First-principles data

BGO (Bi4Ge3O12) / MS2 / formation energy from the elements: -1.52 eV/atom
AlTi3C2 MAX phase / PBE0 (remark: the same as without the splitting, since it is a metal in PBE0) / highest Γ-point phonon frequency including LO-TO splitting: 696 cm⁻¹
CoSb3 [Im-3] / r²SCAN, at 300 K with vibrations / V/N: 23.4 A^3/atom; vs lab value: volume = 23.05 Å³/atom (diffraction)
Ni12LaB6 [Cmc2_1] / PBE / a: 9.618 angstrom / b-axis lattice constant: 7.418 angstrom / c lattice constant: 11.094 angstrom; vs lab value: a = 9.598, b = 7.414, c = 11.075 Å (diffraction, on the paper's own axes)
Ga4Mn [Im-3m] / SCAN / μ_spin(Mn): 1.68 μ_B; vs lab value: ordered moment = 0.8 μB (for Mn, at 1.5 K, by neutron powder diffraction, on a polycrystal)
α-Li2O / HSE06+D3 / theoretical minimum direct energy gap: 7.82 eV
FeGe(OH)6 [P1] / r²SCAN+D3 (remark: D3 may have made this false) / V/N: 7.4 A^3/atom
delafossite GaCuO2 [R-3m] / B3LYP / a: 3.017 angstrom / c lattice constant: 17.242 angstrom; vs lab value: a = 2.977, c = 17.171 Å (delafossite)
hcp Re [P63/mmc] / RPBE / bulk modulus K: 356 GPa; vs lab value: bulk modulus = 372 GPa (hcp, earlier compression experiment)
SnCs2P2Se6 [P2_1/c] / PBE / V/N: 36.1 A^3/atom; vs lab value: volume = 32.97 Å³/atom (293 K, diffraction)
wurtzite InN [P6_3mc] / PBEsol / elastic tensor component C33: 222 GPa / elastic tensor component C44: 48.1 GPa / elastic tensor component C66: 54.4 GPa; vs lab value: InN (P63mc): C33 = 265 GPa (film, grazing-incidence inelastic x-ray scattering), C44 = 55 GPa (film, grazing-incidence inelastic x-ray scattering), C66 = 58 GPa (film, grazing-incidence inelastic x-ray scattering)
EuKPSe4 [P2_1/m] / vdW-DF2 (remark: in its own antiferromagnetic order) / magnetization M: 0.00 μ_B/atom
cubic Mo4GaS8 / revPBE+D3 / a: 9.611 angstrom; vs lab value: a = 9.74 Å (diffraction)
bcc Nb / r²SCAN0 / V/N: 17.9 A^3/atom; vs lab value: volume = 17.98 Å³/atom (diffraction)
antifluorite Be2B [Fm-3m] / revPBE / polycrystalline shear modulus G: 111 GPa / polycrystalline Young's modulus E: 264 GPa / isotropic Poisson's ratio: 0.191 / elastic tensor component C11: 256 GPa / elastic tensor component C12: 85.2 GPa / elastic tensor component C13: 85.2 GPa; vs lab value: shear modulus = 123 GPa (ceramic, ultrasonic velocity)
beta-AuTi3 [Pm-3n] / vdW-DF2 / magnetization M: 0.00 μ_B/atom